DFT results

Compound & Symmetry & System & measured & Method & Remark & Result \\
\hline
Hf3Sn & I4/mmm & - & - & BEEF-vdW & - & density ρ 12.31 g/cc; energy relative to the most stable decomposition products 0 meV/atom; density of states at the Fermi level 0.60 per eV per atom \\
SnAg2BaS4 & I222, #23 & - & - & a search for surface states (r2SCAN) & may differ on a face or cut of like energy & surface band gap (semilocal DFT) 0.85 eV \\
Mg3NiGa3 & C2/m & (20-1) surface & - & RPBE & on (20−1), next to Ni & DFT-RPBE H2 dissociation barrier starting from the gas-phase molecule 0.61 eV; ETS for H2 dissociation in RPBE 0.61 eV; RPBE energy of H2 fragments coadsorbed on neighboring sites 0.32 eV \\
UZnSr2O6 & P21/c, #14 & - & - & hybrid DFT (HSE06) & - & calculated minimum direct band gap 3.66 eV \\
Zr3P & P42/n, #86 & (111) slab & - & DFT-PBEsol & - & E_surf 2.0 J/m2 \\
SnTe5 & P2/m, #10 & - & - & r2SCAN+rVV10 & - & total magnetic moment per atom 0.0 μB per atom \\
GaCoTi & P-62m, #189 & - & - & DFT (r2SCAN) & - & modulus of rigidity 76 GPa; tensile modulus 196 GPa \\
CsCuZrSe3 & Cmcm & - & - & hybrid DFT (HSE06) & - & calculated band-gap energy 1.0 eV \\
WHf7Cr8F48 & I4/mmm, #139 & - & - & r2SCAN+U & the magnetic order is undecided & total magnetic moment per atom 0.2 μB per atom \\
Zr2Sn & I4/mcm & (211) surface & - & r2SCAN+rVV10 & - & E_surf 1.8 J/m2 \\
Y3Ge5 & Fdd2, #43 & - & - & DFT-PBEsol & - & density ρ 6.29 g/cc; energy relative to the most stable decomposition products -13 meV/atom; density of states at the Fermi level 0.37 per eV per atom \\
SrNi2V2O8 & I41cd & - & - & r2SCAN+U & - & E_f -2.3 eV atom⁻¹ \\
ordered Mg0.5Cd0.5Te & R3m, #160 & - & - & hybrid DFT (HSE06) & - & calculated band-gap energy 2.2 eV \\
Pr4EuN5 & R-3m & - & - & r2SCAN+rVV10 & 4f moments left out; the magnetic order is undecided & max. atomic moment 6.26 μ_B; magnetization 0.41 T; abs(P(EF)) 100 %; min(E_non-FM) − EFM 2 meV per magnetic atom \\
SmNbSi & P4/nmm & - & - & DFT (r2SCAN) & - & volume per atom 22 Å³ per atom \\
B2 IrY & - & - & - & DFT (r2SCAN) & - & density ρ 11.70 g/cc; energy relative to the most stable decomposition products 0 meV/atom; cohesive energy 6.48 eV atom⁻¹; density of states at the Fermi level 0.25 per eV per atom \\
ZnCN2 & I-42d & - & - & r2SCAN (on a learned potential's structures, which DFT didn't relax again where its forces were small, with any size correction from that potential's own relaxations) & - & interstitial Cu migration barrier along the lowest-energy path 0.683 eV \\
Li4GaGe & Amm2 & - & - & DFT (r2SCAN) & - & volume per atom 15 Å³ per atom \\
Hf5ScN4 & C2/m, #12 & (201) slab & - & DFT (r2SCAN) & - & E_surf 2.3 J/m2 \\
LiB & R-3m & - & - & r2SCAN+rVV10 & - & volume per atom 11 Å³ per atom \\
TlDy & Pm-3m, #221 & compare: structure & volume 26.22 Å³/atom (diffraction) & DFT-PBEsol & 4f levels left out & V_PBEsol 25.83 Å³ per atom; PBEsol formation energy -0.423 eV atom⁻¹ \\
NiLaNa & P-3m1, #164 & - & - & DFT (r2SCAN) & - & density ρ 3.89 g/cc; energy relative to the most stable decomposition products 30 meV/atom; cohesive energy 3.37 eV atom⁻¹; density of states at the Fermi level 0.80 per eV per atom \\
NiFeV6 & Pm-3, #200 & (111) slab & - & DFT (r2SCAN) & - & vacuum work function 3.9 eV \\
NaCaIrH6 & F-43m & - & - & DFT (r2SCAN) & - & volume per atom 10 Å³ per atom \\
Sn2AgCa2 & C2/m, #12 & - & - & DFT (r2SCAN) & - & volume per atom 27 Å³ per atom \\
SnRu2 & Pnma, #62 & - & - & r2SCANh & - & total magnetic moment per atom 0.0 μB per atom \\
MnCo2Ga4 & P4/mmm & (312) surface & - & DFT (r2SCAN) & - & E_surf 1.6 J/m2 \\
Y2CI2 & R-3m, #166 & - & - & HSE06+D3 & - & calculated band-gap energy 1.0 eV \\
Pt2Ca2Si & Fdd2, #43 & point defect Va_Pt× & - & DFT (r2SCAN) & - & change in net spin moment caused by a single vacancy 0.00 μ_B \\
Al4In2O9 & P-3c1, #165 & point defect Na_i & - & DFT (r2SCAN) & with one Al atom pushed out of its site, may include the filling of a band & intercalation voltage for one added Na atom -2.87 V \\
SnAu6Pd12 & R-3, #148 & (32-51) slab & - & DFT (r2SCAN) & - & vacuum work function 5.2 eV \\
scheelite-type TcAgO4 & - & - & volume 13.84 Å³/atom (100 K, diffraction) & DFT (r2SCAN) & - & volume per atom 14 Å³ per atom \\